PBEsol predicts that Ba2SrLa4O9 (R3) has a cell volume per atom of 18.8 Å³/atom.
DD-RSH-CAM predicts that PdCaF6 (R-3, No. 148) has a theoretical lowest direct bandgap of 8.472 eV.
PET-OMat-S (machine-learned potential) gives triiron silicide (Fm-3m, No. 225) (uniaxial strain ∥ [001]: -2.4%, transverse dimensions constant) (remark: without LO-TO splitting) a highest-frequency Γ mode without LO–TO splitting of 355 cm⁻¹.
r2SCAN predicts that Sr2IrH5 (I4mm, No. 107) (uniaxial strain ∥ [001]: +3.6%, transverse dimensions constant) (remark: without LO-TO splitting) has a highest-frequency Γ mode without LO–TO splitting of 1987 cm⁻¹.
vdW-DF3-opt1 predicts that CaPtAs2O8 (C2/m, No. 12) ((001) in-plane biaxial strain of -1%) has a strain energy E_s of 1.086 meV per atom and a mean in-plane stress σ_∥ (positive = tensile) of -1.137 GPa.
r2SCAN gives Al2SSe2 (Imm2, No. 44) a formation enthalpy of -1.08 eV per atom.
rVV10 gives NbPt3S8 (P-3m1, No. 164) an elastic constant C33 of 36.49 GPa, an elastic constant C44 of 16.48 GPa and a Poisson's ratio (Hill) of 0.291.
PET-OMat-S (machine-learned potential) predicts that Ag4SiGeS6 (Cm, No. 8) has a cell volume per atom of 22.3 Å³/atom.
HSE06 gives Lu6CoRhNi4 (I4/mmm) (remark: doubtful) a formation enthalpy of -0.57 eV per atom.
r2SCAN+rVV10 predicts that CaCsSCl (R3m, No. 160) (remark: without LO-TO splitting) has a highest-frequency Γ mode without LO–TO splitting of 264 cm⁻¹.
PET-OMat-S+D3(BJ) (machine-learned potential) gives CsKMg2As2 (P4mm, No. 99) a polycrystalline shear modulus in the Voigt-Reuss-Hill approximation of 15.07 GPa, an E_VRH of 37.46 GPa, an elastic constant C11 of 63.24 GPa, an elastic constant C12 of 8.96 GPa, an elastic constant C13 of 14.05 GPa and an elastic constant C33 of 29.18 GPa.
HSE06 gives TaRhNiMn (I-4m2, No. 119) (remark: doubtful: it relaxed to a cell whose proportions differ from the given one's by over 8%) a magnetization M of 0.00 μB/atom.
Experimentally, unstrained AuSn (P63/mmc) has a volume of 22.35 Å³/atom (diffraction). BLYP gives δ-AuSn (+1% [0001] uniaxial strain) a cell volume per atom of 26.2 Å³/atom.
r2SCAN+rVV10 gives BaZnH2O2At2 (Cm, No. 8) a harmonic mean of the directional hole effective masses of 1.078 m_e.
SevenNet-l3i5 (machine-learned potential) gives Ta2CB (P-3m1, No. 164) a polycrystalline shear modulus in the Voigt-Reuss-Hill approximation of 111.0 GPa, an E_VRH of 287.3 GPa, an elastic constant C11 of 333.2 GPa, an elastic constant C12 of 132.6 GPa, an elastic constant C13 of 184.3 GPa and an elastic constant C33 of 485.9 GPa.
PBEsol gives Fe3Co4Ge (P4/mmm, No. 123) (2 GPa) a density of states N(E) averaged over approximately E_F ± 0.2 eV of 0.778 states/eV per atom, a degree of spin polarisation around E_F of -52.75 % and a maximum spin magnetic moment on a single atom of 2.802 Bohr magnetons.
PBEsol gives NbCoPd (Imm2, No. 44) (remark: doubtful: the cell and its end members may not have kept one structure) an enthalpy of mixing ΔH_mix from the Immm end members NbPd2 and NbCo2 of 57.16 meV per atom.
PET-MAD-S 1.6 (machine-learned potential) gives Ag3Al (Pmm2) a cell volume per atom of 16.7 Å³/atom.
MS1 predicts that gallium niobate (P21212, No. 18) has a harmonic mean of the directional hole effective masses of 1.881 m_e.
PBEsol gives RuAl2 (Fddd) (at 2 GPa) a cell volume per atom of 13.6 Å³/atom.
r2SCAN gives Au2TiSe3 (Imm2, No. 44) (remark: without LO-TO splitting) a highest-frequency Γ mode without LO–TO splitting of 331 cm⁻¹.
rVV10 gives Ga4Te3Se (Pm) (+3% shear strain between [100] and [010]) (remark: without LO-TO splitting) a highest-frequency Γ mode without LO–TO splitting of 267 cm⁻¹.
PBEsol predicts that IrCuMg4 (P4/mmm) (on the lattice of IrCuIn4) has a c-axis resistivity scaling figure of merit (ρ_0λ) of 14.65 10⁻¹⁶ Ω m².
r2SCAN+rVV10+SOC gives LaGa3Al (I4mm, No. 107) a formation enthalpy of -0.53 eV per atom.